Calculated properties

| Compound | Space group | System | Functional | Remark | Result | experimental value |
|---|---|---|---|---|---|---|
| GeSiN2O | #8 | -1.5% [010] uniaxial strain | HSE06@PBE | - | calculated electronic band gap 4.9 eV | - |
| CdMgS2 | #160 | -2% biaxial strain parallel to (0001) | HSE06@PBE | - | calculated smallest valence-to-conduction band gap at the same k-point 2.889 eV | - |
| Mn2Cr2Bi2O9 | #55 | - | PBE+U | - | maximum local spin moment 4.520 μ_B | - |
| AlInSb2 | #160 | sheared by +6.75% between the [1-100] and [0001] axes | PBE | - | lowest zone-centre optic mode frequency (negative when imaginary) 38.99 cm⁻¹ | - |
| Al2PCl | P-6m2 | - | HSE06 | - | calculated electronic band gap 0.0 eV | - |
| HgBa | #221 | - | r2SCAN | without LO-TO splitting | highest-frequency Γ mode without LO–TO splitting 72 cm⁻¹ | - |
| TaLi2SbO6 | #148 | - | r2SCAN | doubtful: it includes the strain energy of another functional's geometry | formation energy per atom -2.4 eV per atom | - |
| AlIn3P2As2 | #160 | - | PET-OMat-S (machine-learned potential) | - | volume 26 Å^3/atom | - |
| Ca2OCl2 | #65 | - | r2SCAN | - | volume 21 Å^3/atom | - |
| wurtzite AlN | P63mc | - | GW (G₀W₀@PBE) | - | calculated electronic band gap 5.6 eV | band gap 5.9 eV (hexagonal, 293 K) |
| NiAs-type PtSb | P63/mmc | - | PW91 | - | N(E) within ~0.2 eV of E_F 0.458 states/eV per atom; ⟨v_F⟩ 7.587 10⁵ m/s | - |
| AlTlH4 | #140 | +1.5% biaxial strain parallel to (001) | HSE06 | - | calculated smallest valence-to-conduction band gap at the same k-point 0.740 eV | - |
| SnPbCs2I6 | #83 | under biaxial strain of -3% in the (001) plane, other dimensions fixed | PBEsol | - | average nearest-neighbor distance 3.212 Å; d_min(Cs–first shell) 3.775 Å; maximum distance from Cs to its first-shell neighbors 4.152 Å | - |
| Zn2GeSe3 | P3m1 | - | rev-vdW-DF2 | - | a 4.027 Å; lattice constant c 10.98 Å; mass density 4.740 g/cm3; average nearest-neighbor distance 2.503 Å | - |
| α-GaN | - | +2% biaxial strain parallel to (0001) | GW (G₀W₀@PBE) | - | calculated smallest valence-to-conduction band gap at the same k-point 2.796 eV | unstrained GaN (P63mc): band gap 3.5 eV (bulk) |
| Re3NbS4Te4 | #160 | - | PET-MAD-S 1.6 (machine-learned potential) | - | C44 20.42 GPa; Poisson's ratio (Hill) 0.321; polycrystalline longitudinal sound velocity 3.480 km s⁻¹; transverse acoustic velocity v_T in polycrystalline form 1.788 km s⁻¹; Debye temperature from elastic constants 212.3 K | - |
| ZnSiN2 | #156 | - | WC | - | calculated electronic band gap 0.8 eV | - |
| Nb2SrLiO6 | #65 | - | r2SCAN | - | volume 12 Å^3/atom | - |
| Pb3BPO3 | #194 | - | SevenNet-0 (machine-learned potential) | without LO-TO splitting | highest-frequency Γ mode without LO–TO splitting 1136 cm⁻¹ | - |
| HfZrTiN3 | P3m1 | +1.5% biaxial strain in the (0001) plane, other dimensions held | PW91 | - | N(E) within ~0.2 eV of E_F 0.369 states/eV per atom | - |
| 10H-ZnS | - | - | PET-MAD-S 1.6 (machine-learned potential) | - | volume 20 Å^3/atom | volume 19.76 Å³/atom (10-layer polytype, diffraction) |
| In3AlO6 | #146 | -2% biaxial strain parallel to (10-10) | PBE | - | volume 12 Å^3/atom | - |
| SiMo4Ge7 | #6 | - | PBEsol | - | d_min(Si–first shell) 2.485 Å; maximum distance from Si to its first-shell neighbors 2.656 Å | - |
| Cd2Cs2I3Br3 | #166 | - | PBEsol | - | formation energy per atom -1.2 eV per atom | - |
| WSeTe | - | 2D slab | HSE06@PBE | - | calculated electronic band gap 1.9 eV | - |
| rock salt LiF | - | - | PBE | - | a 4.060 Å; mass density 2.575 g/cm3; average nearest-neighbor distance 2.030 Å | a = 4.017 Å, density 2.638 g/cm³ (NaCl structure) |
| Co6MgGe6 | #191 | - | LDA | - | N(E) within ~0.4 eV of E_F 0.622 states/eV per atom | - |
| BAs | - | 2D slab | PBEsol | - | ionisation energy 5.0 eV | - |
| Cu7InO4 | #12 | +2.25% biaxial strain parallel to (001) | r2SCAN | - | volume 14 Å^3/atom | - |
| VNbLu2O8 | #82 | - | HSE03 | - | calculated smallest valence-to-conduction band gap at the same k-point 4.060 eV | - |
| α-Cr2O3 | - | P = 5 GPa | PBE | - | relative volume change -2.257 % | - |
| Cu2Co | #225 | - | r2SCAN | - | N(E) within ~0.2 eV of E_F 0.397 states/eV per atom; spin polarisation of the electronic states near the Fermi level -26.87 %; maximum local spin moment 1.922 μ_B | - |